Calculated properties

Crystal	Symmetry	System	Method	Remark	Result	expt.
K2ScTa2O8	P4/mmm	-	PBE	-	cell volume per atom 16.2 Å³ per atom	-
Ni6InAs	P4/mmm	-0.5% isotropic strain within the (001) plane	PBE	-	cell volume per atom 12.3 Å³ per atom	-
tetragonal perovskite SrZrO3	-	-	HSE06@PBE	-	calculated minimum direct energy gap 5.555 eV	-
InSbNAs	P3m1	-	PBEsol	-	B_0 72 GPa	-
GeSn3O8	C2/m	constrained to the HfSn3O8 lattice	LAK	-	calculated band-gap energy 1.11 eV	-
grattarolaite (Fe3PO7)	R3m	-	PBEsol	not the ground state	cell volume per atom 11.7 Å³ per atom	volume 11.54 Å³/atom (diffraction)
In3Ga2As5	R3m	+0.8% isotropic strain within the (11-20) plane	r2SCAN	-	energy difference ΔE with respect to the unstrained lattice 1.223 meV atom⁻¹; average in-plane stress (σ_xx + σ_yy)/2 (tensile > 0) 0.967 GPa	-
ZrMoN2	P-3m1	P-3m1-ordered, unlike-pair fraction 25%	PBEsol	-	cell volume per atom 10.8 Å³ per atom	-
rhombohedral KNbO3	R3m	(0001) in-plane biaxial strain of +1.6%, no out-of-plane cell relaxation	HSE06@PBE	-	calculated band-gap energy 4.44 eV	-
LiBS2	R3m	pressurized to 2 GPa	AM05	-	directional harmonic mean hole mass ⟨1/m_h*⟩⁻¹ 0.798 m_e	-
Nb2CN	P4/nmm	+3% uniaxial strain along [001]	PBE	-	mean density of states in a window of roughly ±0.2 eV centred on E_F 0.460 states/eV per atom; energy difference ΔE with respect to the unstrained lattice 14.97 meV atom⁻¹; uniaxial stress σ (positive in tension) 13.83 GPa	-
V2Se5	I4/mmm	pressurized to 6 GPa	r2SCAN	-	cell volume per atom 27.9 Å³ per atom	-
V3Mn2SbAs3	P2/m	-	PBE	-	formation energy per atom -0.32 eV/atom	-
rock-salt SiC	Fm-3m	-	PBEsol	-	mean density of states in a window of roughly ±0.2 eV centred on E_F 0.151 states/eV per atom; average Fermi velocity 4.865 10⁵ m/s; ΔE (vs. Pmma phase) 210.6 meV atom⁻¹	-
AlGaHfMoO8	Cm	-2.4% isotropic strain within the (010) plane	PBEsol	-	cell volume per atom 11.8 Å³ per atom	-
AlTaC2	P4/mmm	-	MACE-MPA-0 (machine-learned potential)	-	C44 102.2 GPa; VRH Poisson's ratio 0.273; isotropic aggregate V_P 6.497 km/s; v_t (polycrystal) 3.629 km/s; elastic Debye temperature θ_D 545.0 K	-
WVO4	Cmmm	spins ferromagnetic	LDA+U	-	mean density of states in a window of roughly ±0.4 eV centred on E_F 0.271 states/eV per atom; spin polarization P close to the Fermi level 64.96 %; largest atomic spin magnetic moment 1.963 Bohr magnetons	-
CsY2CAs	P4mm	-	PBE	-	average electron effective mass 0.68 m_e	-
WS2	P63/mmc	+1.2% isotropic strain within the (0001) plane	PET-MAD-S 1.6+D3(BJ) (machine-learned potential)	-	lowest Γ-point phonon frequency excluding acoustic modes (imaginary reported as negative) 27.43 cm⁻¹	-
In2TeSe	-	two-dimensional structure, +2.25% in-plane biaxial strain	PBE	doubtful	electron affinity χ 4.43 eV	-
Sr2HfSnO6	I4/m	-	r2SCAN	-	cell volume per atom 13.5 Å³ per atom	-
spinel CdAl2O4	Fd-3m	-	r2SCAN	-	mass density 5.190 g/cm^3; mean nearest-neighbour (NN) spacing 1.965 Å; cell parameter a 8.386 Å; Cd-site bond length averaged over the 4 nearest neighbours 2.113 Å	-
Co5Pt2Cu	P3m1	+0.5% isotropic strain within the (0001) plane	LDA	-	mean density of states in a window of roughly ±0.2 eV centred on E_F 0.909 states/eV per atom; spin polarization P close to the Fermi level -58.65 %; largest atomic spin magnetic moment 1.819 Bohr magnetons	-
ScAlO3	R3	-	PBE	-	calculated band-gap energy 4.44 eV	-